Formula  Space group  System  Method  Remark  Result  lab value
MnPdCl6  P-31m  -  r²SCAN+U+rVV10  the magnetic order is undecided  net spin moment 0.00 Bohr magnetons per atom  -
La3Ru8B6  Fmmm  -  r²SCAN  -  density 8.98 g/cm^3; decomposition energy ΔEd (compound minus competing phases) 42 meV atom⁻¹; cohesive energy 6.32 eV/atom; density of states at the Fermi energy 0.70 per eV per atom  -
ScAsO4  P4/nbm  -  r²SCAN  -  net spin moment 0.00 Bohr magnetons per atom  -
Ag2Mn3Cl8  C2/m  -  r²SCAN+U+rVV10  the magnetic order is undecided  net spin moment 0.00 Bohr magnetons per atom  -
K2CoPdF6  P4/m  transition: Néel  PBE linear response, mean field  -  mean-field Néel temperature T_N from linear-response theory 700 K  -
BiPdO2Br  Cmcm  -  r²SCANh  -  net spin moment 0.00 Bohr magnetons per atom  -
LaAuAl  P-6m2  -  r²SCAN  -  V/N 24.3 Å3/atom  -
CuSbCl  P-3m1  -  HSE  -  calculated band gap 1.37 eV  -
NaYMo2O8  P422  -  r²SCAN  -  bulk elastic modulus 85 GPa  -
Rb2KCoF6  P-1  -  r²SCAN+U  -  ΔHf -2.74 eV/atom  -
Cs2SrCaBr6  I4/m  -  HSE  -  calculated Eg^dir 5.79 eV  -
FeV2Se4  Cm  -  r²SCAN  -  V/N 19.2 Å3/atom  -
Co4Pt  Pnma  -  GGA-PBE  -  ΔHf -0.05 eV/atom  -
Cd2VCl6  R-3  -  GGA-PBE  -  net spin moment 0.00 Bohr magnetons per atom  -
Hf2BTe MAX phase  -  -  r²SCAN  -  shear modulus G 93.1 GPa; Young's modulus 225 GPa  -
Cs2Pa(O2)F5  C2/c  -  r²SCAN+rVV10  -  density 5.72 g/cm^3; decomposition energy ΔEd (compound minus competing phases) 82 meV atom⁻¹; cohesive energy 5.09 eV/atom  -
NiMnI2  P3m1  -  r²SCAN+rVV10  -  V/N 25.6 Å3/atom  -
Sm2Pt2Ag  P4/mbm  element: H  r²SCAN  4f levels left out  average binding energy of interstitial H 0.12 eV/atom; volume expansion upon H insertion 6.2 %; hydrogen uptake in atoms per formula unit 2; decomposition energy after filling with hydrogen (negative if stable) 88 meV atom⁻¹; average volume change per H atom added 3.5 Å³  -
RbTaSe3  Cmc21  -  HSE  -  calculated band gap 0.19 eV  -
HfCo3  Pm-3m  -  GGA-PBE  -  density 11.38 g/cm^3; decomposition energy ΔEd (compound minus competing phases) 84 meV atom⁻¹; cohesive energy 5.57 eV/atom; density of states at the Fermi energy 1.18 per eV per atom  -
Pt2C2O2Cl3  P1  non-spin-polarized  r²SCAN+D4  -  density 5.22 g/cm^3  -
KSiBO4  P63  -  G0W0 from r²SCAN  -  calculated direct–fundamental quasiparticle gap difference (G₀W₀, electron–hole interaction neglected) 0.09 eV  -
LaLuO2F2  P2/c  -  HSE  -  calculated Eg^dir 6.35 eV; density 7.03 g/cm^3; decomposition energy ΔEd (compound minus competing phases) 16 meV atom⁻¹  -
B8 MgTe  -  -  HSEsol  -  net spin moment 0.00 Bohr magnetons per atom  -
Pb3O2(TeO3)  Cmc21  -  GGA-PBE  -  ΔHf -1.07 eV/atom  -
Rh2Pt7B  P63/mmc  -  r²SCAN  -  density 18.53 g/cm^3; decomposition energy ΔEd (compound minus competing phases) 10 meV atom⁻¹; cohesive energy 5.78 eV/atom; density of states at the Fermi energy 1.39 per eV per atom  -
NaMnSiO4  Pnma  -  r²SCAN+U+rVV10  -  net spin moment 0.57 Bohr magnetons per atom  -
MgPtCuIn3  C2  -  GGA-PBE  -  net spin moment 0.00 Bohr magnetons per atom  -
Ba3Re2O9  R-3m  -  GGA-PBE  -  ΔHf -2.29 eV/atom  -
BaAl2O(BO3)2  C2  -  r²SCAN  -  density 2.84 g/cm^3; decomposition energy ΔEd (compound minus competing phases) 52 meV atom⁻¹; cohesive energy 6.48 eV/atom  -
NdCrB2S  P3m1  -  GGA-PBE  -  V/N 13.3 Å3/atom  -
TlAlSiO4  Pnma  -  r²SCAN  -  V/N 15.1 Å3/atom  TlAlSiO4 (P21/c): volume 15.04 Å³/atom (diffraction)